Computed values

MgHfNiPd (Cmm2) / SevenNet-l3i5 (machine-learned potential) / bulk modulus B_0 84 GPa
InAuZrCl₆ (P3m1) / HSE06 / calculated electronic band gap 2.97 eV
Ni2In-type Mg₂Si / r²SCAN / mean atomic volume 19.5 Å³/atom [experiment: Mg2Si (Fm-3m): volume = 21.34 Å³/atom (diffraction)]
LaAuSn (P6₃mc), +2% biaxial strain in the (0001) plane / r²SCAN / strain energy per atom 7.858 meV atom⁻¹ / half-trace of the in-plane stress tensor (compression negative) 2.368 GPa
Sr₂Ca₂SbBiO (I4mm), -1% uniaxial strain along [001] / PBEsol (remark: without LO-TO splitting) / maximum zone-center phonon frequency (no LO-TO splitting) 290 cm⁻¹
IrPSe (P2₁3) / OFR2 / hole effective mass (harmonic mean over directions) 0.500 m0
Ga4PAsSb2 (I-4) / r²SCAN / volumetric mass density 5.244 g/cm3 / average nearest-neighbor distance 2.460 Å / unit cell dimension a 5.849 Å / unit-cell parameter c 11.63 Å / average nearest-neighbor distance at the 4-coordinate Ga site 2.532 Å
Sc₂AlN₃ (I4/mmm) / HSE06 (remark: without LO-TO splitting) / maximum zone-center phonon frequency (no LO-TO splitting) 749 cm⁻¹
MgYIr₂Ga₂ (P3̄m1), +2% biaxial strain in the (0001) plane / MACE-MPA-0 (machine-learned potential) / lowest zone-center optical phonon frequency (negative if imaginary) 55.69 cm⁻¹
PbCdSn₂Te₄ (P2/m), -0.8% uniaxial strain along [001] / r²SCAN / lowest zone-center optical phonon frequency (negative if imaginary) 13.09 cm⁻¹
LuInO₂F₂ (Pc) / PBEsol / speed of sound (shear waves, polycrystal) 2.457 km s⁻¹ / elastic Debye temperature θ_D 349.9 K
Hf₂TiMoN₄ (P2/m) / PBEsol / formation energy -1.51 eV atom⁻¹
Hf₃Zn₂CdGa₆ (C2/m) / r²SCAN / mean bond length at the Zn site for 12-fold coordination 2.863 Å / mean bond length at the Cd site for 12-fold coordination 2.897 Å
Ba₃GeO₅ (P4̄3m) / mBEEF / formation energy -2.76 eV atom⁻¹
ordered Al₀.₅Ga₁.₅Te₃ (P1) / r²SCAN (remark: doubtful) / average high-frequency dielectric constant 8.629 / static refractive index n(0) averaged over directions 2.938
MgY₂ScN (P4/mmm) / PBEsol / bulk resistivity × MFP, basal plane 17.72 10⁻¹⁶ Ω m² / (ρλ)_c 24.11 10⁻¹⁶ Ω m² / Hill-averaged Poisson ratio 0.216 / isotropic aggregate V_P 6.181 km s⁻¹ / speed of sound (shear waves, polycrystal) 3.720 km s⁻¹ / elastic Debye temperature θ_D 444.6 K
ordered Cd₀.₂₅Zn₀.₇₅Se₀.₇₅Te₀.₂₅ (R3m) / LDA / C13 38.60 GPa / C33 108.5 GPa / C44 20.73 GPa / Hill-averaged Poisson ratio 0.324 / isotropic aggregate V_P 4.094 km s⁻¹ / speed of sound (shear waves, polycrystal) 2.090 km s⁻¹
Pt₂CuAl (I4/mmm) / PBEsol / C13 191.1 GPa / C33 265.6 GPa / C44 104.4 GPa / Hill-averaged Poisson ratio 0.335 / isotropic aggregate V_P 4.748 km s⁻¹ / speed of sound (shear waves, polycrystal) 2.364 km s⁻¹
TaRu3Al2 (P4/mmm) / PBEsol / mean atomic volume 14.0 Å³/atom
ordered Ga₀.₂₅Al₀.₇₅As₀.₇₅Sb₀.₂₅ (Cm) / PBEsol / mean atomic volume 24.2 Å³/atom
TaRhPt (Imm2) / r2SCAN+SOC / mean atomic volume 15.4 Å³/atom
Sr₃Zn₃BiAs₂H₃ (R3), at 2.5 GPa / HSE06 / ΔV/V_0 -4.839 %
Ti2GaO (R3m) / HSE06 / lowest zone-center optical phonon frequency (negative if imaginary) 122.4 cm⁻¹
PbHg3Te4 (P-43m) / PET-MAD-S 1.6+D3(BJ) (machine-learned potential) / lowest zone-center optical phonon frequency (negative if imaginary) 17.59 cm⁻¹